Computed values

Within MACE-MPA-0 (machine-learned potential), PbHfO2S (space group Pmm2) (at 8 GPa) is found to have an average volume per atom of 16.7 Å³/atom.

Within PW91, PbSb2Te4 (space group I-4m2) is found to have an average volume per atom of 35.5 Å³/atom.

Within WC, Mg2CdZnO4 (space group R3m) is found to have an average volume per atom of 10.4 Å³/atom.

Within GFN1-xTB (tight binding), rocksalt indium mononitride (biaxially strained by -1.5% in the (001) plane) is found to have an average volume per atom of 14.0 Å³/atom. Measurements on unstrained InN (P63mc) find a volume of 15.39 Å³/atom (diffraction).

Within PET-OMAD-S+D3(BJ) (machine-learned potential), In3GaSe4 (space group P3m1) (biaxially strained by -2% in the (0001) plane) is found to have an average volume per atom of 25.6 Å³/atom.

Within MACE-MPA-0+D3(BJ) (machine-learned potential), GeSiO4 (space group Cmmm) (-1% uniaxial deformation along [100]) is found to have an average volume per atom of 8.7 Å³/atom.

Within EAM (force field), W2Mo (space group P-3m1) is found to have an average volume per atom of 15.9 Å³/atom.

Within PBEsol, Sr4WFe3O12 (space group P4/mmm) is found to have an average volume per atom of 11.6 Å³/atom.

ilmenite-type magnesium titanium trioxide was studied in PBE, where its average volume per atom equals 10.5 Å³/atom. Experimentally, MgTiO3 (R-3) has a volume of 10.25 Å³/atom (diffraction).

CuBiAsCl (space group R3m) (at 2 GPa) was studied in MACE-MPA-0+D3(BJ) (machine-learned potential), where its average volume per atom equals 24.7 Å³/atom.

Sr2ZrHfS6 (space group P-3m1) was studied in PBE, where its average volume per atom equals 25.0 Å³/atom.

LuYO3 (space group P3m1) was studied in MACE-MPA-0+D3(BJ) (machine-learned potential), where its average volume per atom equals 13.0 Å³/atom.

Within MACE-MPA-0+D3(BJ) (machine-learned potential), In3P2As (space group P3m1) (ordered, space group P3m1, 17% unlike pairs) is found to have an average volume per atom of 26.8 Å³/atom.

Within PBE, BN (space group F-43m) (at 6 GPa) is found to have an average volume per atom of 5.9 Å³/atom. Measurements on BN (F-43m) at ambient pressure find a volume of 5.91 Å³/atom (diffraction).

Within PBEsol, Hf3Mo2CrN6 (space group P3m1) (+1% uniaxial deformation along [11-20]) (remark: not the ground state) is found to have an average volume per atom of 10.6 Å³/atom.

Hf5TaCN5 (space group P3m1) (at 8 GPa) was studied in MACE-MPA-0 (machine-learned potential), where its average volume per atom equals 11.3 Å³/atom.

Within PBEsol, MgNiO2 (space group R-3m) is found to have an average volume per atom of 9.1 Å³/atom.

Within PBEsol, Cu2ZnSiO4 (space group P-3m1) is found to have an average volume per atom of 10.7 Å³/atom.

gallium monophosphide was studied in r²SCAN, where its average volume per atom equals 20.3 Å³/atom. In the lab, it shows a volume of 20.24 Å³/atom (diffraction).

Within MACE-MPA-0 (machine-learned potential), Cd2Sc2AlGaO8 (space group Pm) is found to have an average volume per atom of 12.4 Å³/atom.

Within PBE, gold is found to have an average volume per atom of 17.9 Å³/atom. As measured, it has a volume of 16.96 Å³/atom (diffraction).

Within PBE, HfZrTi2N4 (space group Cmmm) (biaxially strained by +3% in the (001) plane) is found to have an average volume per atom of 11.4 Å³/atom.

Within r²SCAN, wurtzite CdTe (space group P63mc) is found to have an average volume per atom of 35.0 Å³/atom. Measurements on CdTe (F-43m) find a volume of 34.01 Å³/atom (diffraction).

Within PET-OMat-S (machine-learned potential), zinc-blende GaAs (space group F-43m) is found to have an average volume per atom of 23.8 Å³/atom. When it is measured, the volume is 22.59 Å³/atom (diffraction).

KLaCr2O6 (space group P4/mmm) was studied in PET-OMat-S (machine-learned potential), where its average volume per atom equals 11.7 Å³/atom.

Zr3TiO8 (space group Amm2) (at 8 GPa) was studied in r²SCAN, where its average volume per atom equals 10.5 Å³/atom.

Within r²SCAN, Au2CuSn (space group P-6m2) is found to have an average volume per atom of 19.8 Å³/atom.

Within GFN1-xTB (tight binding), AuC6 (space group P6/mmm) (at 12 GPa) is found to have an average volume per atom of 10.7 Å³/atom.

Hf3MoSi4 (space group Pm) was studied in PBE, where its average volume per atom equals 16.5 Å³/atom.

BiSi3 (space group Im-3m) (+1% biaxial strain in the (001) plane) was studied in SevenNet-0 (machine-learned potential), where its average volume per atom equals 21.2 Å³/atom.

ZnGePAs (space group R3m) (biaxially strained by +2% in the (0001) plane) was studied in LDA, where its average volume per atom equals 21.3 Å³/atom.

Within PBEsol, wurtzite carborundum (biaxially strained by +1.6% in the (10-10) plane) is found to have an average volume per atom of 10.7 Å³/atom. Experimentally, unstrained SiC (P63mc) has a volume of 10.34 Å³/atom (diffraction).